PBE predicts that ordered AgTa₀.₅Nb₀.₅O₃ (C2/c, no. 15) has a CBM effective mass of 0.78 m_e.
SevenNet-0 (machine-learned potential) predicts that tetragonal lanthanum carbide (under 8 GPa pressure) has a V/N of 16 A^3/atom. In experiments on LaC2 (I4/mmm) at ambient pressure, the volume is 16.95 Å³/atom (diffraction).
CHGNet 0.3.0+D3(BJ) (machine-learned potential) predicts that orthorhombic perovskite barium zirconium trisulfide (+1.5% (010) biaxial strain) has an E(ε) − E(0) of 3.246 meV atom⁻¹ and an average in-plane normal stress (+ tensile, − compressive) of 1.435 GPa.
PBE predicts that HfVSi2 (Pmmm) has an E_f of -0.3 eV atom⁻¹.
PET-OMat-S (machine-learned potential) predicts that Rb₄CrPtF₁₂ (R3̄m, no. 166) has a bulk modulus B of 16 GPa.
PBEsol predicts that Sc4InAl2GaN8 (P2/m) (+1% uniaxial strain along [010]) has a first-shell N bond distance (max.) of 2.322 Å and an average strain perpendicular to the loading direction of -0.209 %.
PBE0@PBE predicts that ordered ZrGe₀.₅Si₀.₅O₄ (P4̄m2, no. 115) (-1.5% (100) biaxial strain) has a theoretical band gap of 7.1 eV.
revTPSS gives β-tin elemental silicon a density of states within about 0.2 eV of the Fermi energy of 0.348 states/eV per atom and a ⟨vF⟩ of 12.91 10⁵ m/s.
bond-order (force field) gives ZnTe (P63mc) a V/N of 27 A^3/atom. Experiment gives ZnTe (F-43m) a volume of 28.22 Å³/atom (diffraction).
WC gives PtNi₃Si₄ (Cmc2₁, no. 36) (-1.6% uniaxial strain parallel to [010]) a V/N of 13 A^3/atom.
PBE gives TaCSi (P3212) a V/N of 12 A^3/atom.
r²SCAN gives MgCd2ZnS4 (Cm) a CBM effective mass of 0.20 m_e.
r²SCAN+D3(BJ) predicts that 3R-tungsten(IV) sulfide (R3m, no. 160) (+1% uniaxial strain parallel to [0001]) has a CBM effective mass of 0.56 m_e.
r²SCAN predicts that V₄CN₃ (Cmmm, no. 65) has an E_f of -1.0 eV atom⁻¹.
PET-OMat-S+D3(BJ) (machine-learned potential) gives ordered In₀.₂₅Ga₀.₇₅Se₀.₇₅S₀.₂₅ (P3m1, no. 156) an E_f of -0.6 eV atom⁻¹.
RPBE gives Ga₂AlP₂Sb (P3m1, no. 156) an E_f of -0.3 eV atom⁻¹.
r²SCAN predicts that PbGeNAs (P3m1, no. 156) (remark: doubtful: it includes the strain energy of another functional's geometry) has an E_f of 0.2 eV atom⁻¹.
PBEsol predicts that MoGeSi (P4mm, no. 99) has a crystallographic density Dx of 7.745 g/cm^3, an average nearest-neighbor distance of 2.611 Å, an a-axis length of 3.244 Å, a lattice parameter c of 16.02 Å and an average of the 10 shortest interatomic distances from the Mo site of 2.652 Å.
r²SCAN gives Ti₂CN (P3̄m1, no. 164) a theoretical band gap of 0.0 eV.
PBE predicts that Ti2HfVSi8 (C222) has an E_f of -0.5 eV atom⁻¹.
PBEsol predicts that SrMnSbF (P4/nmm) (-3% uniaxial strain along [001]) has an average strain perpendicular to the loading direction of 1.005 %.
LDA gives a sheet of manganese disulphide (remark: not the ground state) a magnetization M of 0.8 Bohr magnetons per atom.
SevenNet-l3i5+D3(BJ) (machine-learned potential) gives phenacite-type trigermanium tetranitride a V/N of 12 A^3/atom.
WC predicts that ordered In₀.₅Ga₀.₅N (P3m1, no. 156) (under 9 GPa pressure) has a min. optical phonon freq. at Γ (imag. as negative) of 98.90 1/cm.